{"compound": "C17H22B10", "space_group": "P-1", "system": "at 4 GPa", "method": "Hartree-Fock", "calculated band gap [eV]": 7.41}
{"compound": "Al4Au2PtPdSr2", "space_group": "Amm2, no. 38", "method": "PBEsol", "density of states within about 0.2 eV of the Fermi level [states/eV per atom]": 0.520}
{"compound": "CuAu4", "space_group": "I4/mmm, no. 139", "method": "MACE-MPA-0 (machine-learned potential)", "bulk modulus [GPa]": 133}
{"compound": "Ni2Co3Nb", "space_group": "P4/mmm, no. 123", "method": "MACE-MPA-0 (machine-learned potential)", "remark": "without LO-TO splitting", "highest zone-center phonon frequency [cm-1]": 242}
{"compound": "Hf3Si5Ge", "space_group": "C2, no. 5", "method": "PBEsol", "lowest optical phonon at the zone centre (negative if imaginary) [cm⁻¹]": 96.02}
{"compound": "CaB4O7", "space_group": "Cmcm", "system": "+3.6% biaxial strain in the (001) plane", "method": "PBEsol", "mean electron effective mass [m_e]": 0.66}
{"compound": "Ba2CrNbO6", "space_group": "Fm-3m", "system": "-1.6% uniaxial strain along [111]", "method": "PBEsol+SOC", "remark": "not the ground state", "largest spin moment on one atom [μB]": 2.617, "largest orbital moment on one atom, in size [μB]": 0.037}
{"compound": "SeO3", "space_group": "Ama2", "observed": "SeO3 (P-421c): volume 15.32 Å³/atom (diffraction)", "method": "MACE-MPA-0+D3(BJ) (machine-learned potential)", "volume [Å³/atom]": 16.4}
{"compound": "HfSrS3", "space_group": "R-3, no. 148", "method": "HSE06", "density [g/cm³]": 4.763, "mean distance to the nearest neighbour [Å]": 2.603, "lattice constant a [Å]": 6.752, "lattice constant c [Å]": 19.20, "mean distance from the Sr site to its 6 nearest neighbours [Å]": 2.990}
{"compound": "AlGa6PSb6", "space_group": "Imm2, no. 44", "system": "ε_biax = -1% in the (001) plane", "method": "HSE06", "volume [Å³/atom]": 27.2}
{"compound": "C10H6B2F4N4", "space_group": "C2/m, no. 12", "system": "at a pressure of 6 GPa", "method": "rVV10", "remark": "doubtful", "mean electron effective mass [m_e]": 3.77}
{"compound": "AlLiO2", "space_group": "P6_3/mmc, no. 194", "observed": "AlLiO2 (P41212): volume 10.43 Å³/atom (345 K, diffraction)", "method": "CHGNet 0.3.0 (machine-learned potential)", "volume [Å³/atom]": 10.1}